Q: What does r2SCAN meta-GGA give for W5Ge3 (I-4m2)?
A: The volume per atom is 17 Å³ per atom.

Q: What does r²SCAN+rVV10 give for Cs4MgCl6 (R-3c)?
A: The volume per atom is 34 Å³ per atom.

Task: estimate the r2SCAN meta-GGA result for Mn3Co2As5 (P63/mmc).
Answer: volume per atom 16 Å³ per atom

Task: estimate the r2SCAN meta-GGA result for Cu2Au9Be (Cmcm).
Answer: volume per atom 16 Å³ per atom

Q: What does r2SCAN meta-GGA give for Nb2Ni5Cu (Pmm2)?
A: The volume per atom is 12 Å³ per atom.

Task: estimate the r²SCAN+rVV10 result for LaDyO2Cl2 (P4/nmm).
Answer: volume per atom 18 Å³ per atom

Q: What does r2SCAN meta-GGA give for RhSe2 (Pnma)?
A: The volume per atom is 20 Å³ per atom.
Experiment gives RhSe2 (Pa-3) a volume of 17.84 Å³/atom (diffraction).

Task: estimate the HSE06 hybrid DFT result for AcInN2 (Pna21).
Answer: volume per atom 19 Å³ per atom